DFT results

formula  symmetry  system  theory  remark  cell volume per atom [Å^3/atom]  experimental value
trigonal Ga2NAs  P3m1  -  revPBE+D3(BJ)  -  16.9  -
tetragonal Ag2Li3  P4/mmm  -  PET-OMat-S (machine-learned potential)  -  16.6  -
InAlNAs  P3m1  -  DFT (PBE)  -  19.4  -
SnHfO4  P-421m  +3% uniaxial strain along [110]  r2SCAN meta-GGA  -  12.6  -
tetragonal FeMnLi2O4  I-4m2  -  DFT (PBE)  -  9.0  -
R-Nb2O5  -  uniaxial [010] strain of +1%  DFT (PBE)  -  14.5  unstrained Nb2O5 (C2/m): volume 14.64 Å³/atom (diffraction)
tetragonal PbSrBa2O  P4/mmm  -  DFT (PBE)  -  32.0  -
cubic HfSrO3  -  uniaxial [110] strain of -0.8%  DFT (PBE)  -  14.1  -
hexagonal CuNi4La  P-6m2  uniaxial [0001] strain of +0.5%  DFT (PBEsol)  -  13.9  -
cubic IrMo  Pm-3m  -  rSCAN  -  15.3  IrMo (Pmma): volume 14.64 Å³/atom (diffraction)
6H-SiC  P63mc  -  non-SCC DFTB (tight binding)  -  10.5  volume 10.36 Å³/atom (6-layer polytype, diffraction)
orthorhombic Sn2Ni2Cu3Ag  Amm2  -  DFT-LDA  -  13.7  -
ZrO2  Pca21  -  rigid-ion Morse (force field)  -  11.4  volume 11.28 Å³/atom (diffraction)
rhombohedral Hf2ZnMgO6  R3  biaxially strained by -1.6% in the (0001) plane  DFT (PBEsol)  -  11.2  -
monoclinic AlSc3N4  Pm  -  r2SCAN meta-GGA  -  12.6  -
orthorhombic Ga2In2PAs2Sb  Pmm2  uniaxial [001] strain of -0.8%  revPBE+D3(BJ)  -  26.0  -
orthorhombic BeF2  Ibam  -  PET-OMAD-S+D3(BJ) (machine-learned potential)  -  11.1  BeF2 (P6222): volume 12.43 Å³/atom (diffraction)
Mg2Hf3O8  P63mc  -  DFT (PBE)  -  12.6  -
orthorhombic VLaO3  Imma  -  SevenNet-l3i5 (machine-learned potential)  -  12.6  VLaO3 (Pnma): volume 12.11 Å³/atom (diffraction)
trigonal Ti2Se3Te  P3m1  biaxially strained by -0.5% in the (0001) plane  PBE+D3(BJ)  -  22.2  -
cubic ZrSe2  Fm-3m  -  DFT (PBE)  -  24.0  -
rhombohedral VScC2  R-3m  biaxially strained by +0.75% in the (0001) plane  DFT (PBE)  -  10.6  -
rhombohedral CoRuSi4  R-3m  pressure: 2 GPa  PET-OMat-S (machine-learned potential)  -  13.9  -
Mn3Co3Sn2  Amm2  -2% biaxial strain in the (001) plane  r2SCAN meta-GGA  doubtful  14.6  -